DFT results

PBEsol gives tetragonal YSc<sub>2</sub>InN<sub>4</sub> [I-4m2] an atomic volume of 12.3 A^3/atom.

PBEsol predicts that tetragonal Ba<sub>2</sub>Mn<sub>3</sub>As<sub>2</sub>O<sub>2</sub> [I-4m2] (-1% uniaxial deformation along [110]) has an atomic volume of 18.0 A^3/atom.

PET-OMAD-S (machine-learned potential) predicts that Nb<sub>2</sub>AlC MAX phase has an atomic volume of 14.3 A^3/atom.

CHGNet 0.3.0 (machine-learned potential) gives wurtzite HgTe [P63mc] an atomic volume of 36.9 A^3/atom. Experimentally, HgTe (F-43m) has a volume of 34.01 Å³/atom (diffraction).